We ran r2SCAN meta-GGA on the (0001) face of Hf$_2$N$_2$Cl [P$\bar{3}$m1] and found that its γ$_{surf}$ is 0.19 J/m².

We ran r2SCAN+D4 on Hf$_2$Al$_4$C$_5$ [R$\bar{3}$m] and found that its bulk modulus K is 201 GPa.

When RbKTa$_2$O$_6$ [R3m] is calculated with r2SCAN meta-GGA, the V/N is 13.0 Å^3/atom.

When Li5US5 [C2/m] is calculated with HSE06 hybrid DFT, the calculated direct band gap is 2.64 eV and the calculated band gap with SOC is 2.25 eV.

When AgNO3 [R3c] is calculated with r2SCAN+rVV10, the D$_{calc}$ is 4.70 g/cc, the energy above the lowest-energy combination of other phases is -63 meV atom⁻¹ and the cohesive energy (E$_{coh}$) is 3.64 eV per atom. Measurements on AgNO3 (Pbca) find a density of 4.35 g/cm³ (298 K).

We ran r2SCAN meta-GGA on the (010) face of Nd$_3$WCr$_2$B$_{12}$ [Cmmm] and found that its γ$_{surf}$ is 2.36 J/m².

We ran full matrix elements in PBEsol, on HSE06's bands on 4H-SiC [P6$_3$mc] and found that its μ$_e$ from full e–ph matrix elements is 1200 cm2/V·s.

We ran r2SCAN meta-GGA on the (101) face of HfTa$_6$TeO$_{20}$ [P$\bar{4}$m2] (remark: may be polar) and found that its γ$_{surf}$ is 1.26 J/m².

We ran r2SCAN with the gap of HSE06, with independent particles on Ni$_2$CrWO$_8$ [P2] and found that its 193 nm k value of the film is 1.60 and its refractive index n of the film at 193 nm is 1.91.

When La$_3$BiO$_4$ [P4/mmm] is calculated with r2SCAN meta-GGA (remark: the magnetic order is undecided), the largest site-resolved magnetic moment is 0.24 μB, the magnetization is 0.00 T, the magnitude of the spin polarisation of the Fermi-level density of states is 0.00 % and the min(E$_{non}$-FM) − E$_{FM}$ is -3 meV per magnetic atom.

We ran HSE06+D3 on BaGaSiH [R3m] and found that its calculated direct band gap is 1.29 eV, its D$_{calc}$ is 4.75 g/cc and its energy above the lowest-energy combination of other phases is 113 meV atom⁻¹.

When ErTaRu$_2$ [Fm$\bar{3}$m] is calculated with r2SCAN, with independent particles, the 365 nm k value of the film is 2.65 and the refractive index n of the film at 365 nm is 3.68.

We ran r2SCAN meta-GGA on HfTiO4 [Pbcn] and found that its bulk modulus K is 203 GPa. Experiment gives HfTiO4 (columbite-type (alpha-PbO2), disordered cations, Pbcn) a bulk modulus of 147 GPa (ceramic, 300 K, high-pressure x-ray diffraction).

When ReRuOsB6 [Ama2] is calculated with r2SCAN meta-GGA, the D$_{calc}$ is 11.17 g/cc, the energy above the lowest-energy combination of other phases is 5 meV atom⁻¹, the cohesive energy (E$_{coh}$) is 6.92 eV per atom and the electronic DOS g(E$_F$) is 0.19 per eV per atom.

When the (001) surface of Sc8Sb2TeSeI8 [P2/m] is calculated with r2SCAN meta-GGA, the γ$_{surf}$ is 0.03 J/m².

When LaErSc$_2$O$_6$ [Pmc2$_1$] is calculated with r2SCAN meta-GGA, the V/N is 12.7 Å^3/atom.

We ran r2SCAN meta-GGA on the (11$\bar{2}$0) face of Be$_2$Si$_2$C$_3$ [R3m] and found that its γ$_{surf}$ is 2.74 J/m².

When WSeS [Cm] is calculated with r2SCAN+rVV10, the modulus of rigidity is 37 GPa and the Young's modulus (Y) is 92 GPa.

When LiBi2 [Pnnm] is calculated with r2SCAN meta-GGA, the middle principal plasma frequency normalised by the highest is 0.46, the integrated solar absorptance A$_{sol}$ of an optically flat surface is 39 %, the T$_{vis}$ (daylight, 10 nm thick film) is 39 %, the negative of the ratio of the real to the imaginary part of the permittivity at 633 nm is 0.75, the 633 nm reflectivity is 54 % and the reflectance contrast between polarisations at 633 nm is 60 points.

When Sm$_6$MoO$_{12}$ [R$\bar{3}$] is calculated with r2SCAN meta-GGA (remark: 4f moments left out), the total magnetic moment per atom is 0.00 μB per atom.

We ran HSE06 hybrid DFT on zincblende MgSe and found that its calculated direct band gap is 3.62 eV. Experiment gives it a band gap of 4.0 eV (zincblende).

We ran r2SCAN+rVV10 on Cs$_2$CdGeSe$_4$ [C2/c] (temperature: 300) and found that its κ$_L$ along the highest-κ direction at room temperature (r2SCAN, BTE) is 0.33 W m-1 K-1, its isotope-pure κ$_{ph}$ at room temperature, averaged over directions (BTE, r2SCAN) is 0.30 W m-1 K-1, its 4-phonon to total scattering rate ratio for heat-carrying modes (phonon BTE, r2SCAN, 300 K) is 19.9 %, its phonon MFP at 50% of cumulative κ$_L$ at room temperature from the Boltzmann transport equation with r2SCAN is 13.1 nm, its κ$_{ph}$,a (300 K, r2SCAN BTE) is 0.33 W m-1 K-1 and its κ$_L$ along b at room temperature (r2SCAN, phonon BTE) is 0.33 W m-1 K-1.

When TaOI$_3$ [C2/m] is calculated with r2SCAN+rVV10, the modulus of rigidity is 16 GPa and the Young's modulus (Y) is 41 GPa.

When HfAuSn [F$\bar{4}$3m] is calculated with r2SCAN meta-GGA, the V/N is 22.5 Å^3/atom.